| crystal | space group | system | theory | remark | result | experiment |
|---|---|---|---|---|---|---|
| Zr3TiRe8 | P3m1 | - | AM05 | doubtful: it includes the strain energy of another functional's geometry | ΔEf -0.30 eV/atom | - |
| Co₃B | Pnma | - | r2SCAN | - | net magnetization 1.03 μ_B/atom | net moment 0.825 μB/atom (at a low temperature, on a bulk sample) |
| Hf2TiSe4Te2 | P3m1 | Br substituting for Te (next to 3 Hf), 12.5% Br | r²SCAN+D3(BJ) | doubtful | electronic density of states near the Fermi level (within about 0.4 eV) 0.209 states/eV per atom | - |
| WMoC | R3m | (11-20) surface, 7.5 Å film | PET-OMat-S (machine-learned potential) | - | surface energy γ 3.01 J/m2 | - |
| Sr₂TiSnO₆(100) slab | I4/m | 5.6 Å film | PBE | doubtful: it includes the strain energy of another functional's geometry | surface energy γ 0.83 J/m2 | - |
| In₃GaSb₄(010) slab | Cm | 9.3 Å film | PBE | - | mean nearest-neighbor separation 2.778 angstrom; vertical distance between the film's topmost and bottommost nuclei 7.776 angstrom; minimum distance between any two atoms 2.679 angstrom | - |
| hexagonal CdS(101̄0) slab | - | 14.3 Å film | PBEsol | - | surface energy γ 0.39 J/m2 | - |
| 6H-SiC | P63mc | N substituting for C (site 2 of 3), 16.7% N | GFN1-xTB (tight binding) | - | calculated largest energy gap near the Fermi level 1.599 eV; calculated energy of the lowest unoccupied state relative to the highest occupied state 0.000 eV | undoped SiC (6H, P63mc): band gap 2.86 eV (298 K, indirect) |
| AgCuAl₂(110) slab | P4mm | 4.0 Å film | PBE+D3 | doubtful: it includes the strain energy of another functional's geometry | surface energy γ 1.47 J/m2 | - |
| CoPt2NiAl4 | Amm2 | Cu substituting for Pt (site 2 of 2), under +1.5% of biaxial strain in the (001) plane (on the ordered crystal's own axes), 25% Cu | RPBE | - | electronic density of states near the Fermi level (within about 0.4 eV) 0.438 states/eV per atom; spin polarization around the Fermi energy -4.75 %; total spin moment ms of the cell 1.01 μB; largest single-site spin moment (m_max) 0.476 μB | - |
| HfZr₃O₈ | C2/m | - | SevenNet-l3i5 (machine-learned potential) | - | atomic volume 13.2 Å³ per atom | - |
| CuFeI₄ | P2/m | - | rev-vdW-DF2 | - | atomic volume 30.2 Å³ per atom | - |
| ZrSnS₄ | Imma | - | PBEsol | - | atomic volume 23.1 Å³ per atom | - |
| CdI2 | - | S substituting for I in a sheet, under +1% of biaxial strain in its plane, 12.5% S | HSE06 | - | calculated largest energy gap near the Fermi level 2.236 eV; calculated energy of the lowest unoccupied state relative to the highest occupied state 0.950 eV; total spin moment ms of the cell 1 μB; largest single-site spin moment (m_max) 0.478 μB | - |
| MgZnO₂(101̄0) slab | R3̄m | 5.2 Å film | rSCAN | doubtful: it includes the strain energy of another functional's geometry | surface energy γ 1.91 J/m2 | - |
| In₂SeS | R3m | iodine substituting for sulfur, 1 in 7 | MACE-MPA-0+D3(BJ) (machine-learned potential) | - | energy of substitution 0.15 eV | - |
| TaCrMoC₃ | P3m1 | nitrogen substituting for carbon (next to 3 Cr and 3 Mo), under +1% of biaxial strain in the (0001) plane, 1 in 12 | PBE | - | unit cell dimension a 3.124 angstrom; c 7.323 angstrom; average distance from the dopant site to its 6 nearest neighbors 2.226 angstrom; relative change in volume per atom 0.590 % | - |
| Hf₃C₂N | Immm | - | SCAN | doubtful: it includes the strain energy of another functional's geometry | ΔEf -1.47 eV/atom | - |
| zinc-blende CaS | - | phosphorus substituting for sulfur, 1 in 16 | PBE | - | unit cell dimension a 6.324 angstrom; average distance from the dopant site to its 4 nearest neighbors 2.832 angstrom; relative change in volume per atom 0.761 % | - |
| alpha-quartz SiO2 | P3221 | (0001) surface, 9.1 Å film | PBEsol | - | mean nearest-neighbor separation 1.593 angstrom; vertical distance between the film's topmost and bottommost nuclei 8.159 angstrom; minimum distance between any two atoms 1.521 angstrom | - |
| 6H-ZnS(101̄0) slab | P6₃mc | 10.9 Å film | PET-OMat-S (machine-learned potential) | - | surface energy γ 0.73 J/m2 | - |
| Rh₃Si₂(0001) slab | P3̄m1 | 15.1 Å film | WC | - | electronic density of states near the Fermi level (within about 0.2 eV) 0.447 states/eV per atom | - |
| PtNiSi₂(010) slab | Pmc2₁ | 11.7 Å film | PBE | - | mean nearest-neighbor separation 2.334 angstrom; vertical distance between the film's topmost and bottommost nuclei 10.41 angstrom; minimum distance between any two atoms 2.284 angstrom | - |
| SiGe(100) slab | I4̄m2 | 5.9 Å film, hydrogen-capped | PBE | - | electron affinity 3.24 eV | - |
| LaYAl₂O₆ | R32 | neutral aluminum vacancy defect, 40-atom cell, from the pure elements | PBEsol | - | formation energy 12.20 eV | - |
| Na3Cr3GeO8 | P2/m | neutral Cr vacancy (site 2 of 2), 30-atom cell | PBEsol | - | average outward displacement of the defect's nearest neighbors 0.179 angstrom; displacement d_max of the most displaced host atom 0.233 angstrom | - |
| TaW | Cmmm | - | RPBE | - | electronic density of states near the Fermi level (within about 0.2 eV) 0.763 states/eV per atom; Fermi velocity averaged over the Fermi surface 6.271 10⁵ m/s | - |
| ScAgCdAl | F-43m | (110) surface, 4.7 Å film | PBEsol | - | surface energy γ 1.12 J/m2 | - |
| hexagonal Gd₂O₃(0001) slab | P3̄m1 | 11.7 Å film | PBEsol | - | VBM depth below vacuum 5.82 eV | - |
| SnSi₂Ge₃ | Cm | - | r2SCAN | - | unit cell dimension a 13.41 angstrom; b-axis lattice constant 4.047 angstrom; c 11.51 angstrom | - |
| InScN₂ | Cm | neutral native nitrogen interstitial, 36-atom cell, from the pure elements | r²SCAN+D3(BJ)-ATM | doubtful: it includes the strain energy of another functional's geometry | formation energy 2.59 eV | - |
| CdZn4Se5 | I-4m2 | (100) surface, 8.2 Å film | PBE | - | electron affinity 4.05 eV | - |